Calculated properties

r2SCAN+rVV10 predicts that Rb<sub>12</sub>Th<sub>6</sub>P<sub>2</sub>Se<sub>17</sub> in P1 has an atomic volume of 33.9 Å³/atom. r2SCAN+U predicts that Ca<sub>5</sub>Zn<sub>4</sub>V<sub>6</sub>O<sub>24</sub> in I4<sub>1</sub>22 has an atomic volume of 12.3 Å³/atom. rev-vdW-DF2 predicts that Cd<sub>4</sub>Te<sub>3</sub>I<sub>2</sub> in I-4m2 has an atomic volume of 37.4 Å³/atom. r2SCAN gives NiFeO<sub>3</sub> in R-3 an atomic volume of 9.4 Å³/atom. HSE06 gives Th3As4 in P4/nmm an atomic volume of 25.9 Å³/atom. r2SCAN gives La2Ti2SiO9 in C2/m an atomic volume of 12.5 Å³/atom. Experimentally, it has a volume of 12.42 Å³/atom (diffraction). r2SCAN gives X2 phase yttrium orthosilicate an atomic volume of 13.4 Å³/atom. Experimentally, Y2SiO5 (C2/c) has a volume of 13.32 Å³/atom (diffraction). r2SCAN gives YTe in Cmcm an atomic volume of 29.0 Å³/atom. Measurements on YTe (Fm-3m) find a volume of 28.57 Å³/atom (diffraction). r2SCAN+rVV10 predicts that CdAs<sub>2</sub> (cadmium diarsenide) in I4<sub>1</sub>22 has an atomic volume of 24.9 Å³/atom. r2SCAN gives Hf<sub>7</sub>Cu<sub>10</sub> in Cmce an atomic volume of 15.6 Å³/atom. r2SCAN predicts that Ti7B10N2 in R-3m has an atomic volume of 8.7 Å³/atom. HSEsol predicts that KAgTa2Si4O14 in Pc has an atomic volume of 13.6 Å³/atom. r2SCAN gives In<sub>3</sub>Te<sub>2</sub>S in Imm2 an atomic volume of 28.8 Å³/atom. r2SCAN+rVV10 gives RbAgSiTe<sub>3</sub> in P2<sub>1</sub>3 an atomic volume of 36.4 Å³/atom. r2SCAN+U gives Ta<sub>3</sub>V<sub>5</sub>O<sub>15</sub> in P-1 an atomic volume of 11.0 Å³/atom. r2SCAN+rVV10 predicts that SrN<sub>2</sub> (strontium diazenide) in I4/mmm has an atomic volume of 15.2 Å³/atom. rev-vdW-DF2 gives SrB<sub>2</sub>O<sub>3</sub>F<sub>2</sub> in P31m an atomic volume of 9.9 Å³/atom. HSE06+D3 gives TiCl<sub>2</sub> (titanium dichloride) in P6<sub>3</sub>/mmc an atomic volume of 19.7 Å³/atom. r2SCAN+rVV10 gives ordered Mg<sub>0.5</sub>Zn<sub>0.5</sub>As in Pca2<sub>1</sub> an atomic volume of 20.4 Å³/atom. r2SCAN gives ZnSi<sub>4</sub>C<sub>3</sub>N<sub>2</sub> in I-4m2 an atomic volume of 10.3 Å³/atom. HSEsol gives ordered Cd<sub>0.5</sub>Zn<sub>0.5</sub>P<sub>2</sub> in P4<sub>1</sub> an atomic volume of 21.0 Å³/atom. r2SCAN+rVV10 predicts that Hg<sub>2</sub>Mo<sub>2</sub>As<sub>3</sub>PSe<sub>4</sub> in Pm has an atomic volume of 22.8 Å³/atom. r2SCAN predicts that Mg2IrTcO6 in P21/c has an atomic volume of 10.2 Å³/atom. r2SCAN+rVV10 gives ordered Na<sub>1.5</sub>Li<sub>0.5</sub>CdGeSe<sub>4</sub> in P-4 an atomic volume of 26.7 Å³/atom.